Calculated properties

ZrSe$_2$Br$_2$ in C2/m ((001)-plane biaxial strain: -3.6%) was studied in r2SCAN+D3(BJ), where its energy relative to the unstrained cell equals 22.14 meV/atom and its mean in-plane stress, positive in tension equals -3.782 GPa. Within HSE06, the W-V compound W$_3$V in Cmmm is found to have a formation energy of -0.06 eV/atom. MoO2I2 in C2/c (at 2 GPa) was studied in vdW-DF-cx, where its density of states within about 0.2 eV of the Fermi level equals 0.223 states/eV per atom. In experiments on unstrained CuInSe2 (I-42d), the volume is 24.30 Å³/atom (293 K, diffraction). CuInSe2 in P-4m2 (+1.5% biaxial strain in the (001) plane) was studied in r2SCAN, where its volume equals 24.8 Å³/atom. Pb2SSeSnTe in C2 was studied in r2SCAN+SOC (remark: doubtful: it includes the strain energy of another functional's geometry), where its energy of mixing from Pb2SnSSe2 and Pb2SnSTe2 in the Imm2 structure equals 13.40 meV/atom. Within r2SCAN, Ga$_3$NAs$_2$ in I$\bar{4}$m2 ((001)-plane biaxial strain: +0.5%) (remark: without LO-TO splitting) is found to have a highest zone-center phonon frequency of 447 cm-1. In the lab, RuAl (CsCl type (B2), Pm-3m) shows a density of 7.87 g/cm³ (theoretical density). RuAl in Pm was studied in r2SCAN, where its density equals 7.774 g/cm³, its mean distance to the nearest neighbour equals 2.516 Å, its lattice constant a equals 6.190 Å, its lattice constant b equals 3.003 Å, its lattice constant c equals 6.569 Å and its β of the conventional cell equals 116.4 °. Within AFQMC, GaAl$_2$P$_2$As in Imm2 is found to have a cohesive energy of 3.991 eV/atom. Within PBEsol, In$_7$AsSb$_6$ in R3m is found to have an elastic Debye temperature of 198.0 K. Within LDA, YGa2 in P63/mmc (on the lattice of CaGa2) is found to have a density of states within about 0.4 eV of the Fermi level of 0.451 states/eV per atom. Within HSE06, cubic double perovskite strontium aluminum tantalate (+3% equibiaxial strain in (110), other strain components zero) is found to have a theoretical smallest direct gap of 4.991 eV. Experimentally, LuN (Fm-3m) has a smallest direct gap of 1.6 eV (optical interband edge). Within r2SCANh, zinc-blende lutetium nitride is found to have a theoretical smallest direct gap of 3.366 eV. Within PBEsol, Ti3PtCo2 in P4/mmm is found to have a density of 9.401 g/cm³, a mean distance to the nearest neighbour of 2.569 Å, a lattice constant a of 2.835 Å, a lattice constant c of 10.04 Å and a mean distance from the Pt site to its 14 nearest neighbours of 2.897 Å. Within r2SCAN+D4, KNa$_3$Te$_2$ (potassium sodium telluride) in P$\bar{4}$m2 (with the lattice vectors of KNa$_3$Se$_2$) is found to have a theoretical band gap of 3.17 eV. GeHfO$_3$ in R3m was studied in r2SCAN, where its hole mass (harmonic mean over directions) equals 1.521 m_e. Within PBEsol, the Co-Ni-Ru compound Co$_2$Ni$_3$Ru$_3$ in Immm is found to have a net magnetic moment of 0.37 μB/atom.